Relaxed structures from a DFT study of interstitial B in InP (F-43m)

They can include metastable forms and reference structures, such as a clean host or a free molecule. Learned potentials proposed many of the starting structures, and made any amorphous part.

A periodic cell (BIn27P27, charge -1), relaxed in r2SCAN+rVV10 with forces of up to 0.22 eV/Å left:
55
Lattice="-8.8286 0 8.8286 0 8.8286 8.8286 -8.8286 8.8286 0" pbc="T T T"
In -2.879 2.882 0.072
In -3.006 5.893 2.903
P -4.428 4.409 4.419
P -7.376 7.376 4.397
P -10.323 10.317 4.363
In -2.938 2.948 5.877
In -5.911 5.903 5.864
In -8.865 8.86 5.861
In -3.011 8.873 5.887
In -5.774 0.366 6.006
In -0.355 5.772 6.023
P -7.357 4.408 7.345
P -10.343 7.373 7.319
P -7.372 10.331 7.313
P -4.421 7.339 7.351
P -13.066 10.364 7.539
P -10.353 13.063 7.546
In -5.902 2.948 8.837
In -8.871 5.892 8.771
In -5.885 8.872 8.765
In -11.763 14.727 8.842
In -11.595 8.847 9.009
In -8.816 11.603 9.004
P -7.293 7.298 10.174
P -13.055 13.057 10.249
P -10.284 4.438 10.321
P -13.286 7.374 10.259
P -16.242 10.319 10.282
P -4.432 10.277 10.317
P -7.371 13.296 10.26
P -10.315 16.243 10.291
P -9.985 10.012 10.616
In -5.745 5.762 11.429
In -14.742 8.861 11.738
In -5.896 11.826 11.718
In -8.859 14.744 11.744
In -11.597 11.599 11.787
In -17.568 11.911 11.869
In -11.903 17.558 11.866
In -8.139 8.115 12.455
P -13.293 10.334 13.232
P -10.344 13.295 13.233
P -10.428 7.31 13.298
P -7.338 10.412 13.265
P -16.042 13.62 13.394
P -13.65 16.032 13.398
B -15.546 15.515 13.89
In -8.887 11.825 14.705
In -14.719 11.872 14.716
In -11.878 14.73 14.713
P -16.045 16.038 15.789
P -10.291 10.279 16.171
P -13.178 13.18 16.255
In -17.577 17.565 17.535
In -14.722 14.73 17.552

A periodic cell (BIn27P27, charge -2, atomic moments summing to 0.5 μB), relaxed in r2SCAN+rVV10 with forces of up to 0.25 eV/Å left:
55
Lattice="-8.8286 0 8.8286 0 8.8286 8.8286 -8.8286 8.8286 0" pbc="T T T"
In -0.268 2.704 2.911
P -4.403 4.398 4.407
P -7.331 7.37 4.365
P -10.328 10.132 4.533
In -5.882 5.906 5.846
In -14.694 8.845 5.915
In -2.928 8.818 5.888
In -11.702 11.808 5.866
In -11.649 5.889 5.998
In -8.797 8.666 5.996
P -7.288 4.296 7.224
P -13.006 10.165 7.294
P -7.37 10.311 7.341
P -4.406 7.33 7.36
P -10.298 13.273 7.369
P -10.057 7.107 7.576
In -6.065 2.448 8.497
In -14.734 5.98 8.82
In -11.625 8.671 8.842
In -5.897 8.83 8.793
In -8.852 11.778 8.831
In -11.809 14.661 8.899
In -8.67 0.384 9.052
In -8.443 5.419 9.186
P -10.27 16.252 10.218
P -10.438 4.343 10.348
P -13.252 7.399 10.338
P -10.303 10.29 10.322
P -4.431 10.286 10.292
P -13.448 13.128 10.257
P -7.37 13.275 10.282
P -7.297 7.372 10.355
B -16.084 10.503 10.417
P -15.653 12.325 10.852
In -14.843 9.011 11.636
In -11.87 11.779 11.735
In -5.904 11.793 11.749
In -8.871 14.773 11.743
In -11.769 17.618 11.742
In -11.79 5.941 11.803
In -8.85 8.808 11.796
In -14.584 14.856 11.87
P -16.207 13.213 13.104
P -7.346 10.287 13.234
P -10.349 13.256 13.179
P -10.252 7.31 13.31
P -13.254 10.259 13.251
P -13.127 16.209 13.36
In -14.753 11.802 14.639
In -8.903 11.771 14.643
In -17.496 14.713 14.827
P -10.309 10.31 16.192
P -13.312 13.287 16.151
P -16.217 16.388 16.311
In -11.85 11.784 17.582

A periodic cell (BIn27P27, atomic moments summing to 0.5 μB), relaxed in r2SCAN+rVV10 with forces of up to 0.11 eV/Å left:
55
Lattice="-8.8286 0 8.8286 0 8.8286 8.8286 -8.8286 8.8286 0" pbc="T T T"
In -2.85 2.848 0.098
In -5.874 2.968 2.909
In -8.831 5.893 2.942
In -2.976 5.876 2.907
P -4.419 4.414 4.42
P -7.357 7.359 4.416
P -10.298 10.298 4.402
In -5.852 0.265 5.928
In -2.936 2.946 5.869
In -8.864 2.969 5.899
In -5.888 5.9 5.886
In -0.261 5.858 5.923
In -8.841 8.835 5.881
In -2.961 8.861 5.907
In -5.837 11.774 5.939
P -10.322 7.355 7.337
P -7.358 10.294 7.349
P -7.355 4.415 7.356
P -4.405 7.349 7.367
P -13.161 10.357 7.444
P -10.346 13.164 7.443
In -5.907 2.948 8.841
In -8.869 5.877 8.798
In -5.866 8.86 8.812
In -11.756 14.736 8.849
In -11.732 8.806 8.871
In -8.801 11.726 8.871
P -7.376 7.365 10.23
P -10.254 4.409 10.349
P -13.265 7.354 10.282
P -16.2 10.301 10.31
P -13.161 13.165 10.26
P -7.361 13.253 10.293
P -10.289 16.205 10.318
P -10.246 10.242 10.357
P -4.399 10.246 10.358
In -5.853 5.856 11.52
In -14.719 8.835 11.763
In -8.763 8.762 11.836
In -11.729 11.726 11.802
In -17.556 11.85 11.881
In -11.835 17.542 11.887
P -10.372 7.367 13.224
P -13.253 10.296 13.245
P -7.376 10.368 13.226
P -10.308 13.254 13.242
P -15.979 13.527 13.457
P -13.565 15.975 13.455
B -15.235 15.213 14.208
In -11.798 14.664 14.753
P -15.989 15.98 15.877
P -10.246 10.248 16.204
P -13.15 13.141 16.281
In -14.679 14.664 17.632
In -17.554 17.55 17.607

A periodic cell (BIn27P27, atomic moments summing to 0.5 μB), relaxed in r2SCAN+rVV10 with forces of up to 0.30 eV/Å left:
55
Lattice="-8.8286 0 8.8286 0 8.8286 8.8286 -8.8286 8.8286 0" pbc="T T T"
In -5.882 2.945 2.945
In -5.93 8.72 2.898
In -2.95 5.907 2.968
In -0.21 3.158 3.122
P -4.4 4.399 4.427
P -7.371 7.324 4.446
P -10.315 10.248 4.439
In -5.856 5.904 5.881
In -8.805 8.817 5.919
In -5.902 11.742 5.858
In -11.761 11.764 5.9
In -8.841 14.811 6.007
P -7.387 4.441 7.292
P -13.221 10.25 7.349
P -10.291 7.336 7.367
P -4.381 7.366 7.354
P -7.343 10.281 7.383
P -10.282 13.229 7.372
In -5.702 3.16 8.639
In -8.809 5.883 8.845
In -5.874 8.801 8.843
In -2.962 11.744 8.798
In -8.811 11.768 8.848
In -11.643 14.816 8.813
In -11.738 8.816 8.853
In -17.547 8.923 8.942
P -10.37 4.446 10.262
P -13.215 7.324 10.284
P -7.333 7.318 10.323
B -16.177 9.987 10.314
P -10.273 10.28 10.316
P -4.416 10.291 10.307
P -13.09 13.339 10.255
P -7.346 13.25 10.309
P -10.231 16.244 10.317
P -15.54 11.517 10.96
In -8.813 8.798 11.783
In -2.966 8.799 11.765
In -11.794 11.742 11.76
In -14.72 14.611 11.766
In -8.838 14.705 11.783
P -13.281 10.247 13.204
P -7.348 10.29 13.239
P -10.318 13.217 13.233
P -13.256 16.138 13.234
P -10.304 7.364 13.274
P -16.236 13.333 13.387
In -5.895 8.802 14.697
In -11.771 8.88 14.713
In -8.853 11.742 14.699
In -11.767 14.702 14.717
P -10.262 10.27 16.224
P -13.256 13.217 16.16
P -16.174 16.244 16.254
In -14.705 14.705 17.642

A periodic cell (BIn27P27, atomic moments summing to 0.5 μB), relaxed in r2SCAN+rVV10 with forces of up to 0.36 eV/Å left:
55
Lattice="-8.8286 0 8.8286 0 8.8286 8.8286 -8.8286 8.8286 0" pbc="T T T"
In -2.944 2.918 0.076
In -5.805 2.922 2.941
In -5.933 8.746 2.878
In -8.841 11.707 2.92
P -4.343 4.427 4.396
P -7.375 7.279 4.397
P -10.308 10.231 4.405
In -0.113 5.824 5.769
In -3.147 8.69 5.834
In -5.918 5.792 5.857
In -8.843 8.757 5.868
In -11.793 11.709 5.873
In -5.903 11.712 5.896
P -7.376 4.319 7.337
P -10.314 7.278 7.336
P -13.283 10.22 7.308
P -10.302 13.153 7.344
P -4.462 7.214 7.39
P -7.358 10.207 7.35
In -8.854 5.792 8.796
In -11.831 8.745 8.779
In -5.881 8.774 8.83
In -14.732 11.681 8.806
In -8.81 11.712 8.806
In -11.76 14.599 8.836
In -5.874 14.642 8.834
In -8.842 17.556 8.779
P -10.338 10.227 10.224
P -7.321 7.215 10.25
P -13.219 7.274 10.322
P -16.231 10.221 10.255
P -4.398 10.222 10.316
P -13.249 13.126 10.29
P -7.344 13.156 10.3
P -10.308 16.098 10.284
P -10.315 4.423 10.367
In -8.875 8.692 11.566
In -8.831 14.634 11.746
In -11.771 11.662 11.765
In -14.702 14.599 11.777
In -11.762 17.567 11.774
In -11.593 6.063 11.945
P -13.313 10.229 13.197
P -7.37 10.211 13.168
P -16.196 13.154 13.235
P -10.328 13.171 13.21
P -13.252 16.098 13.228
B -10.222 7.362 13.319
P -9.382 8.786 14.161
In -8.86 11.728 14.68
In -11.792 14.632 14.707
In -14.755 17.555 14.692
P -10.372 10.21 16.169
P -13.238 13.155 16.194
P -16.199 16.038 16.164

A periodic cell (BIn64P64, atomic moments summing to 0.5 μB), relaxed in r2SCAN+rVV10 with forces of up to 0.14 eV/Å left:
129
Lattice="-11.7714 0 11.7714 0 11.7714 11.7714 -11.7714 11.7714 0" pbc="T T T"
In -0.029 2.923 2.949
In -8.826 5.899 2.946
In -11.77 8.839 2.947
In -5.878 2.97 2.955
P -4.404 4.436 4.427
P -7.352 7.365 4.419
P -10.296 10.307 4.418
P -13.26 13.219 4.426
In -5.886 0.003 5.886
In -2.942 2.944 5.887
In -8.816 2.97 5.893
In -11.776 5.892 5.885
In -5.876 5.904 5.897
In -8.824 8.84 5.887
In -11.776 11.767 5.894
In -5.874 11.773 5.897
In -8.811 14.698 5.912
P -7.345 4.436 7.368
P -10.3 7.364 7.355
P -4.402 7.373 7.369
P -13.251 10.296 7.362
P -7.351 10.303 7.365
P -16.186 13.247 7.358
P -10.309 13.248 7.362
P -13.245 16.198 7.354
In -5.886 2.944 8.831
In -11.781 2.968 8.844
In -14.703 5.897 8.84
In -8.844 5.891 8.833
In -11.794 8.805 8.826
In -5.875 8.839 8.837
In -14.715 11.778 8.828
In -8.821 11.803 8.807
In -11.771 14.733 8.828
In -14.707 17.664 8.837
P -10.341 10.351 10.248
P -10.296 4.401 10.29
P -13.212 7.323 10.331
P -7.364 7.366 10.31
P -16.182 10.297 10.293
P -4.405 10.32 10.304
P -19.118 13.219 10.284
P -13.25 13.263 10.294
P -7.35 13.261 10.298
P -16.191 16.199 10.299
P -10.3 16.197 10.302
P -13.24 19.14 10.303
In -8.668 9.095 11.631
In -8.824 2.923 11.743
In -14.717 8.806 11.748
In -11.771 0.013 11.773
In -14.699 2.968 11.762
In -11.723 5.846 11.822
In -17.658 5.892 11.768
In -20.596 8.839 11.773
In -2.942 8.844 11.774
In -17.65 11.767 11.768
In -11.772 11.813 11.771
In -5.791 11.88 11.761
In -14.715 14.734 11.772
In -8.825 14.729 11.77
In -17.649 17.667 11.788
In -11.769 17.672 11.774
P -13.253 4.4 13.248
B -10.321 6.838 13.224
P -16.187 7.364 13.244
P -19.126 10.307 13.248
P -13.294 10.35 13.202
P -7.227 10.44 13.239
P -16.18 13.248 13.234
P -22.07 13.251 13.245
P -19.076 16.115 13.21
P -13.241 16.198 13.243
P -7.356 16.196 13.246
P -16.183 19.142 13.248
P -10.297 19.14 13.246
P -13.24 22.079 13.245
P -10.293 13.257 13.251
P -4.364 13.305 13.27
P -9.663 8.358 13.877
In -14.71 5.89 14.699
In -17.656 8.84 14.719
In -5.925 8.808 14.717
In -20.599 11.785 14.716
In -14.736 11.803 14.722
In -8.819 11.799 14.725
In -17.63 14.699 14.731
In -11.773 14.73 14.718
In -20.629 17.467 14.687
In -14.714 17.668 14.718
In -14.73 23.528 14.721
In -11.911 9.091 14.873
P -13.232 7.365 16.18
P -16.177 10.303 16.191
P -19.118 13.238 16.196
P -13.246 13.261 16.193
P -7.345 13.266 16.198
P -22.105 16.115 16.24
P -16.183 16.197 16.191
P -10.297 16.196 16.188
P -19.163 19.056 16.152
P -13.243 19.139 16.189
P -16.208 22.058 16.183
P -10.305 10.438 16.316
In -8.825 8.808 17.618
In -14.705 8.839 17.668
In -14.719 14.731 17.658
In -23.527 17.666 17.668
In -17.659 17.674 17.655
In -14.726 20.607 17.658
In -11.783 11.879 17.751
P -13.24 10.32 19.139
P -16.183 13.256 19.132
P -19.124 16.198 19.132
P -13.246 16.193 19.129
P -22.067 19.142 19.132
P -16.179 19.128 19.136
P -19.132 22.058 19.106
P -10.273 13.304 19.178
In -11.768 8.844 20.601
In -14.714 11.782 20.601
In -17.657 14.732 20.596
In -20.597 17.668 20.601
In -17.657 20.608 20.588
In -20.594 23.528 20.586
P -13.244 13.247 22.071
P -16.186 16.194 22.069
P -19.125 19.139 22.071
P -22.07 22.079 22.075
